Computed values

OFR2 gives ordered Hf0.8Zr0.2Se1.6Te0.4 in P3m1, #156 (at p = 6 GPa) a theoretical band gap of 0.00 eV.
DFT-HSE06 gives B2 ruthenium aluminide in Pm-3m, #221 ((110) in-plane biaxial strain of -0.8%) a theoretical band gap of 0.00 eV. Experiment gives unstrained RuAl (Pm-3m) a band gap of 0 eV (metallic, no gap).
r²SCAN+rVV10 predicts that CIn4Cl6O in R3m, #160 has a density of 3.281 g/cm³, a mean distance to the nearest neighbour of 2.178 Å, a lattice constant a of 13.13 Å, a lattice constant c of 7.118 Å and a mean distance from the In site to its first shell of neighbours of 2.498 Å.
DFT-PBEsol gives CdMnTe2 in Cm, #8 ((001) in-plane biaxial strain of -1%) an electron effective mass of 1.21 electron masses.
SevenNet-0+D3(BJ) (machine-learned potential) gives LiHg2TlSe4 in I-42m, #121 an elastic constant C11 of 19.27 GPa, an elastic constant C12 of 58.03 GPa, an elastic constant C13 of 36.93 GPa, an elastic constant C33 of 51.34 GPa and an elastic constant C44 of 9.03 GPa.
BEEF-vdW gives BaSrMg5Au5 in Pmmm, #47 a density of states within about 0.4 eV of the Fermi level of 0.459 states/eV per atom.
DFT-PBEsol gives Hf8Mo in I4/mmm a density of 13.61 g/cm³, a mean distance to the nearest neighbour of 2.897 Å, a lattice constant a of 10.58 Å, a lattice constant c of 3.322 Å and a mean distance from the Hf site to its first shell of neighbours of 3.128 Å.
HISS predicts that LaMnSbO6 in P312, #149 (at p = 9 GPa) (remark: doubtful) has a hole mass (harmonic mean over directions) of 1.672 m_e.
DFT-PBEsol gives Ba2FePbO6 in Fm-3m (remark: not the ground state) a lowest optical phonon at the zone centre (negative if imaginary) of 43.94 cm⁻¹.
DFT-PBEsol gives MnIr3Al2 in P-3m1, #164 (at p = 20 GPa) a magnetic moment of 0.67 μB per atom.
BEEF-vdW predicts that KYCoCl6 in P312 has a magnetic moment of 0.33 μB per atom.
r²SCAN+D3(BJ) gives C24H12B2N4S4 in P-1, #2 (at p = 0.5 GPa) a longest distance from C to its first shell of neighbours of 1.432 Å and a change in volume of -3.947 %.
DFT-r2SCAN predicts that NiCo2Pd in P3m1, #156 has a volume of 11.9 Å³ per atom.
DFT-r2SCAN gives hexagonal tantalum diboride ([11-20] axis strained uniaxially by +2.4%) a lattice constant a of 3.107 Å, a lattice constant c of 3.278 Å, a density of 12.12 g/cm³, a mean distance to the nearest neighbour of 1.992 Å, a shortest distance from Ta to its first shell of neighbours of 2.424 Å and a longest distance from Ta to its first shell of neighbours of 2.446 Å. Experiment gives unstrained TaB2 (P6/mmm) a density of 12.38 g/cm³. Experiment gives unstrained TaB2 (hexagonal, P6/mmm) a = 3.098 Å.
r²SCAN+D3(BJ) gives PdHF6 in C2/m (+0.75% biaxial strain in the (001) plane) a theoretical band gap of 0.00 eV.
DD-RSH-CAM predicts that ZrS3 (zirconium trisulfide) in P21/m, #11 (+4.5% [001]/[010] shear strain) has a theoretical smallest direct gap of 2.210 eV. In experiments on unstrained ZrS3 (ZrSe3 type, P21/m), the smallest direct gap is 2.57 eV (single crystal, E perpendicular to b, optical absorption).
DFT-PBEsol predicts that Ge6S3Se2Te in Cm (+2.4% biaxial strain in the (001) plane, other dimensions held) has a mean distance to the nearest neighbour of 2.580 Å, a shortest distance from S to its first shell of neighbours of 2.463 Å and a longest distance from S to its first shell of neighbours of 3.131 Å.
DFT-r2SCAN gives Ni3RhPt2 in P3m1, #156 a volume of 13.1 Å³ per atom.
DFT-r2SCAN predicts that BaSrCo4P8 in P4/mmm (+3% biaxial strain in the (001) plane) has a density of states within about 0.4 eV of the Fermi level of 0.518 states/eV per atom and a mean in-plane stress, positive in tension of 6.005 GPa.
rVV10 gives C6H12CuN2O8 in P-1, #2 a bulk modulus of 19 GPa.
MACE-MPA-0 (machine-learned potential) predicts that Zn2WO4 in C2/c has a volume of 14.4 Å³ per atom.
PBEsol+SOC predicts that MnInF6 in R-3m, #166 has a magnetic moment of 0.29 μB per atom.
DFT-r2SCAN predicts that TaPd3Si5 in Imm2, #44 has a volume of 16.6 Å³ per atom.
HISS predicts that CTe2 (carbon ditelluride) in Cmce, #64 (at p = 2 GPa) has a density of states within about 0.2 eV of the Fermi level of 0.027 states/eV per atom.